Simulation summary

Calculations on orthorhombic perovskite CaTiO₃ with BEEF-vdW yield a cell volume per atom of 11.6 A^3/atom. Experimentally, it has a volume of 11.18 Å³/atom (diffraction). Calculations on V₆GeSi [Pm3̄] with DFT-r2SCAN yield a cell volume per atom of 13.0 A^3/atom. Calculations on Sc2TeS [P63/mmc] (-1.2% biaxial strain in the (0001) plane) with DFT-HSE06 yield a cell volume per atom of 20.4 A^3/atom. Calculations on the Hf-Ir-Co compound HfIrCo₄ [F4̄3m] with DFT-r2SCAN yield a cell volume per atom of 12.7 A^3/atom.